First-principles data

Compound; Symmetry; Case; Functional; Result; lab value
Sr3Ni2O5; Immm; -; r2SCAN meta-GGA; "density 5.65 g/cm³; cohesive energy 5.13 eV/atom"; -
monoclinic Ga2AlPSe3(010); Cm; -; r2SCAN+rVV10; surface energy 0.68 J/m²; -
tetragonal HoTi2Ga4; I4/mmm; -; r2SCAN meta-GGA; energy of formation -0.61 eV per atom; -
chalcopyrite BeSnP2; -; -; the RPA on the bulk modulus (on r2SCAN's orbitals); bulk modulus by the RPA 83.7 GPa; -
anti-Ruddlesden–Popper Ca4As2O; -; -; HSE06 hybrid DFT; calculated band gap 1.93 eV; -
PrMgRh; Pnma; -; r2SCAN+rVV10; volume 21.9 Å³ per atom; volume = 21.75 Å³/atom (diffraction)
CdAsP; Pna21; -; HSEsol; energy of formation -0.13 eV per atom; -
trigonal Ni2Rh7(10-11); P-31m; -; r2SCAN meta-GGA; work function 4.73 eV; -
CaCu2O4; I41/a; -; r2SCAN meta-GGA; volume 10.9 Å³ per atom; -
SrPd2Ge2; I4/mmm; (102) surface; r2SCAN meta-GGA; work function 3.33 eV; -
MnWO4; P2/c; -; r2SCAN meta-GGA; "density 7.35 g/cm³; energy above competing phases -89 meV/atom; cohesive energy 6.06 eV/atom"; density = 7.2 g/cm³ (monoclinic, 298 K)
hexagonal MgHf2; P6_3/mmc; -; r2SCAN meta-GGA; energy of formation 0.09 eV per atom; -